First-principles data

With PBEsol, we obtain for HfVGe2 (No. 123) (remark: not the ground state) a volumetric mass density of 8.876 g/cm^3, an avg. NN distance r_NN of 2.591 Å, a cell length a of 3.678 Å, a c lattice constant of 5.181 Å and a mean distance d_avg of the 6 nearest atoms from the Ge site of 2.597 Å.
Calculations on 4H-Ag (No. 194) (started as P63/mmc) with MEAM (force field) yield a cell volume per atom of 16.9 Å^3/atom. When it is measured, the volume is 18.04 Å³/atom (diffraction).
With PBEsol, we obtain for antifluorite Na2Se an electron effective mass of 0.23 m0.
With PET-OMAD-S (machine-learned potential), we obtain for Pb2TeS (No. 123) a cell volume per atom of 30.0 Å^3/atom.